Computed values

| compound | space group | system | method | result | lab value |
|---|---|---|---|---|---|
| NbS4Se4W3 | #8 | free-standing 2D crystal, 2 layers thick | r2SCAN+D3(BJ) | work function φ 5.70 eV | - |
| N2NbZr | #187 | (11-20) face, slab thickness = 4.6 Å | PBE | average nearest-neighbor distance ⟨d_NN⟩ 2.047 Å; slab thickness d between the centres of the outermost atoms 3.008 Å; min. internuclear distance 1.981 Å | - |
| GeSi5 | #119 | (100) face, film thickness: 7.7 Å, termination: H | WC | electron affinity 3.59 eV | - |
| Ti | #225 | (111) face, slab thickness = 9.5 Å | PBE | calculated energy gap 0.00 eV | bulk Ti (P63/mmc): band gap = 0 eV (a metal, no gap) |
| B3 AlP | - | (110) face, slab thickness = 5.8 Å | PBE | calculated minimum vertical band gap 0.580 eV | bulk AlP (F-43m): smallest direct gap = 3.62 eV |
| 2H-Te2W | - | Br replacing Te, site fraction 1/16 | rev-vdW-DF2 | a-axis length 3.512 Å; c lattice constant 14.21 Å; avg. dopant–NN distance (3 neighbors) 2.637 Å; relative change in volume per atom -0.720 % | - |
| ordered Sc0.5In0.5N | #123 | (110) face, slab thickness = 9.1 Å | revPBE | ionization energy 3.72 eV | - |
| GeSnW | #12 | (100) face, slab thickness = 17.3 Å | r2SCAN | work function φ 4.52 eV | - |